SevenNet-l3i5 (machine-learned potential) gives Y8ZnAl2 [C2/m, no. 12] (remark: doubtful: it relaxed to a cell whose proportions differ from the given one's by over 8%; without LO-TO splitting) a highest zone-center phonon frequency of 225 cm-1.

r²SCAN+D3(BJ)-ATM+SOC predicts that tungsten-site molybdenum in Ta2W [C2/m, no. 12] (1 in 12) has a density of states within about 0.4 eV of the Fermi level of 0.940 states/eV per atom.

DFT (r2SCAN) gives a neutral Y vacancy (next to 2 Ga, 6 Rh and 6 Y) in Y6Rh5Ga [C2/m] (24-atom cell) a density of states within about 0.4 eV of the Fermi level of 0.581 states/eV per atom.

DFT-PBEsol predicts that a neutral Pd-on-Au antisite in Ba2Pd6AuB [R-3m] (40-atom cell) has a density of states within about 0.4 eV of the Fermi level of 0.312 states/eV per atom.

SCAN predicts that a neutral selenium vacancy (next to 3 Hg and 1 Zn) in Hg2ZnSe3 [P3m1, no. 156] (24-atom cell, from the pure elements) (remark: doubtful: it includes the strain energy of another functional's geometry) has a formation energy of 1.91 eV.

SevenNet-l3i5 (machine-learned potential) gives a neutral silver vacancy (site 1 of 2) in Au12Ag3Zn [P4/mmm, no. 123] (32-atom cell, from the pure elements) a formation energy of 0.51 eV.

HISS gives IrNiGe2Si2 [R-3m, no. 166] a density of states within about 0.4 eV of the Fermi level of 0.197 states/eV per atom.

DFT-PBEsol predicts that CaPb2SnTeS3 [Pm, no. 6] has a formation energy of -0.83 eV/atom.

DFT (r2SCAN) gives oxygen-site sulfur (site 2 of 2) in a sheet of scandium oxyiodide (1 in 8) a lattice constant a of 4.004 Å, a lattice constant b of 7.317 Å, a height between the outermost atoms of 6.473 Å, a mean distance from the doped site to its 4 nearest neighbours of 2.404 Å and a change in area per atom of 4.838 %.

hybrid DFT (HSE06) gives a neutral thorium vacancy in thorium(IV) sulfide [Fm-3m, no. 225] (48-atom cell, S-rich) (remark: doubtful: it includes the strain energy of another functional's geometry) a formation energy of 5.93 eV.

DFT (r2SCAN) gives Cu substituting for Cr (site 1 of 2) in Cr3C2 [Cmcm] (1 in 18) a lattice constant a of 2.809 Å, a lattice constant b of 9.156 Å, a lattice constant c of 6.892 Å, a mean distance from the doped site to its 4 nearest neighbours of 2.013 Å and a change in volume per atom of 0.541 %.

DFT-PBEsol predicts that a neutral tin vacancy in distrontium stannate [Pbam, no. 55] (28-atom cell) has a calculated widest gap near the Fermi level of 2.100 eV and a calculated gap between filled and empty levels of 0.000 eV. As measured, undoped Sr2SnO4 (Cmce) has an optical gap of 4.6 eV (roughly, at an unstated temperature, by optical absorption).

optB88-vdW predicts that La8As4PSe3 [R-3m] has a density of states within about 0.4 eV of the Fermi level of 0.383 states/eV per atom.

DFT-PBEsol gives antimony-site tin in La5Ni2Sb [Fmmm, no. 69] (1 in 4) a substitution energy of 0.62 eV.

PET-OMat-S (machine-learned potential) gives Pt4Au [C2/m, no. 12] a volume of 16.0 Å³/atom.

DFT-PBEsol predicts that the Mg2AgAlS4 (1 0 0) surface [I-42m, no. 121] (14.2 Å film) has an ionization energy of 6.30 eV.

DFT (r2SCAN) gives a neutral platinum self-interstitial in Sr3Pt4Al4 [I-42m, no. 121] (33-atom cell) a largest shift of a host atom of 0.778 Å.

r²SCAN+SOC predicts that the LaCN2F (1 0 0) surface [Cmcm, no. 63] (7.7 Å film) has an electron affinity of 1.71 eV.

hybrid DFT (HSE06) gives the (100) surface of YHf2Zr3N6 [C2/m] (20.6 Å film) a calculated band gap of 0.00 eV.

DFT (r2SCAN) gives the (110) surface of YPdNiIn [F-43m] (4.6 Å film) a surface energy of 1.01 J/m2.

HISS+SOC gives V3WRh8 [C2/m, no. 12] a density of states within about 0.4 eV of the Fermi level of 0.624 states/eV per atom.

r²SCAN+rVV10 predicts that bismuth-site vanadium in rhombohedral bismuth triselenide [R-3m, no. 166] (1 in 14) has a lattice constant a of 4.110 Å, a lattice constant c of 29.21 Å, a mean distance from the doped site to its 6 nearest neighbours of 2.650 Å and a change in volume per atom of -2.240 %.

DFT (r2SCAN) gives Sr2MgGa7 [P-4m2, no. 115] a density of states within about 0.4 eV of the Fermi level of 0.237 states/eV per atom.

DFT (r2SCAN) predicts that palladium-site rhodium in pyrite-type palladium dinitride (1 in 8) (remark: doubtful) has a substitution energy of -0.40 eV.